1. Na2LaBiTe4 (sodium lanthanum bismuth telluride) (No. 10), neutral interstitial Bi, 32 atoms/cell: r2SCAN+D4 calculated max. energy gap near EF 0.260 eV, calculated HOMO-LUMO energy gap ΔEHL 0.231 eV
2. Al2B3N5 (No. 44), Ga-for-B substitution (site 2 of 2), Ga doping level: 16.7%: HISS calculated max. energy gap near EF 5.129 eV, calculated HOMO-LUMO energy gap ΔEHL 5.129 eV
3. CaBi2S4 (calcium bismuth sulfide), neutral S vacancy defect (6-fold site) in a sheet, 28 atoms/cell: HISS calculated max. energy gap near EF 1.087 eV, calculated HOMO-LUMO energy gap ΔEHL 0.332 eV
4. dimagnesium tricarbide (No. 12), Zn-for-Mg substitution, substitution level 1/24: r2SCAN meta-GGA calculated max. energy gap near EF 1.928 eV, calculated HOMO-LUMO energy gap ΔEHL 1.928 eV
5. Cu6TaVTe8 (copper tantalum vanadium telluride) (No. 115), neutral Te vacancy defect (next to 3 Cu and 1 Ta), 32 atoms/cell: HSE06 hybrid DFT calculated max. energy gap near EF 1.347 eV, calculated HOMO-LUMO energy gap ΔEHL 1.347 eV
6. CuCNS (No. 186), vanadium-for-Cu substitution, substitution level 1/8: N12-SX (remark: doubtful) calculated max. energy gap near EF 0.739 eV; vs observed: undoped CuCNS (P63mc): band gap 3.6 eV
7. MgPb2Se3 (magnesium lead selenide) (No. 164), neutral Se vacancy defect (site 3 of 4), 48 atoms/cell: HSE06 hybrid DFT calculated max. energy gap near EF 0.545 eV, calculated HOMO-LUMO energy gap ΔEHL 0.545 eV
8. Mg3Al2GeO8 (No. 8): evGW0@r2SCAN calculated max. energy gap near EF 5.717 eV, calculated HOMO-LUMO energy gap ΔEHL 5.717 eV